Calculated properties

| Formula | Symmetry | System | Functional | Remark | Result | observed |
|---|---|---|---|---|---|---|
| α-K2Hg3Sn2S8 | - | structure relaxed with r2SCAN+rVV10 | DD-r2SCANH with spin-orbit coupling | - | theoretical minimum direct band gap 3.45 eV | - |
| Eu2W3O12 | C2/c | - | HSEsol | - | a 7.639 Å; cell length b 11.298 Å; c lattice constant 11.364 Å; unit cell parameter beta 109.12 ° | - |
| tetragonal thallium indium ditelluride | - | - | r2SCANh | - | a 8.648 Å; c lattice constant 7.276 Å | a = 8.48, c = 7.189 Å (tetragonal TlSe-type (B37), powder, X-ray diffraction) |
| Bi7O5F11 | C2 | - | B3LYP | it relaxed far from the starting structure | volume per atom 15.7 Å^3/atom | volume 14.85 Å³/atom (293 K, diffraction) |
| GdPt | Pnma | - | rVV10 | - | volume per atom 23.4 Å^3/atom | volume 22.25 Å³/atom (diffraction) |
| rhombohedral Bi2Te3 | R-3m | - | MS2 | - | stiffness matrix element C33 9.8 GPa; stiffness matrix element C44 12.6 GPa; stiffness matrix element C66 22.4 GPa | C33 47.7 GPa (280 K, ultrasound), C44 27.38 GPa (single crystal, 300 K, sound velocity), C66 23.35 GPa (single crystal, 300 K, sound velocity) |
| hexagonal MnPtGa | - | - | rev-vdW-DF2 | - | spin magnetic moment of Mn 3.52 μ_B | - |
| kyawthuite (bismuth antimonate) | C2/c | - | DFT (r2SCAN) | - | theoretical E_g 3.36 eV | - |
| scheelite-type barium tungstate | I41/a | - | DFT (LDA) | - | isotropic shear modulus 26.5 GPa; E (polycrystalline average) 70.7 GPa; polycrystalline Poisson's ratio ν 0.335; stiffness matrix element C11 109 GPa; stiffness matrix element C12 73.1 GPa; stiffness matrix element C13 50.5 GPa | - |
| B2 TiOs | - | - | optB86b-vdW | - | volume per atom 14.6 Å^3/atom | volume 14.61 Å³/atom (diffraction) |
| Cs2CdGe3S8 | P212121 | - | hybrid DFT (HSE06) | - | a 7.558 Å; cell length b 13.585 Å; c lattice constant 17.248 Å | a = 7.419, b = 12.51, c = 17.084 Å (293 K, diffraction, on the paper's own axes) |
| LiH | Fm-3m | - | B3LYP | - | isotropic shear modulus 41.9 GPa; E (polycrystalline average) 90.7 GPa; polycrystalline Poisson's ratio ν 0.0829; stiffness matrix element C11 75.6 GPa; stiffness matrix element C12 16.6 GPa; stiffness matrix element C13 16.6 GPa | shear modulus 36.5 GPa (polycrystal, 298 K, 7Li isotope, Voigt average of single-crystal constants, ultrasound), Young's modulus 76 GPa (polycrystal, 298 K, 7Li isotope, ultrasound), Poisson's ratio 0.106 (isotropic average of measured elastic constants), C11 66.33 GPa (single crystal, 298 K, natural Li isotopes, adiabatic), C12 15.4 GPa (single crystal, 298 K, 7Li isotope, adiabatic) |
| diyttrium carbide electride | - | - | hybrid DFT (HSE06) | - | volume per atom 23.1 Å^3/atom | volume 22.71 Å³/atom (diffraction) |
| 1T-platinum(IV) sulfide | - | - | HSE06+D3 | - | theoretical E_g 0.71 eV | band gap 0.95 eV |
| V2C (divanadium carbide) | Pbcn | - | vdW-DF2 | - | v_L 7.99 km s⁻¹; v_T 4.30 km s⁻¹; T_Debye 633 K | VC0.5 (alloy, orthorhombic, Pbcn): Debye temperature 490 K (calorimetric) |
| columbite cobalt niobate | - | - | r2SCAN+rVV10 | - | heat of formation -2.59 eV atom⁻¹ | - |
| Tb4GaSbS9 | Aea2 | - | r2SCAN0 | - | a 13.498 Å; cell length b 13.870 Å; c lattice constant 14.119 Å | a = 13.53, b = 13.85, c = 14.05 Å (293 K, diffraction, on the paper's own axes) |
| CsCl-type cesium bromide | Pm-3m | - | DFT-PBEsol | without LO-TO splitting | highest Γ-point phonon frequency 69 cm^-1 | highest zone-centre phonon 76.39 cm⁻¹ (measured phonon dispersion) |
| wurtzite cadmium sulphide | P63mc | - | HSEsol | - | theoretical minimum direct band gap 2.12 eV | band gap 2.4 eV (295 K) |
| monazite cerium(III) phosphate | - | - | r2SCAN+U | - | total magnetic moment per atom 0.17 μB per atom | - |
| orthorhombic silicon phosphide | - | structure relaxed with r2SCAN+rVV10 | G0W0 from PBE | - | theoretical E_g 1.94 eV | band gap 1.71 eV |
| B2 YIr | Pm-3m | - | PET-OMATPES (a learned potential that was trained on r2SCAN), at its own relaxed structure and not DFT's | - | heat of formation -0.91 eV atom⁻¹ | formation enthalpy -132 kJ/mol (powder, direct synthesis calorimetry at 1473 K) |
| CdMoTeO6 (cadmium telluromolybdate) | P-421m | - | vdW-DF3-opt2 | - | heat of formation -1.65 eV atom⁻¹ | - |
| calcite calcium carbonate | - | - | B3LYP | of the electrons alone, at long wavelengths | index of refraction (n) 1.59; double refraction 0.160 | refractive index 1.6 (powder, chalk), size of the birefringence 0.172 (calcite, optically negative) |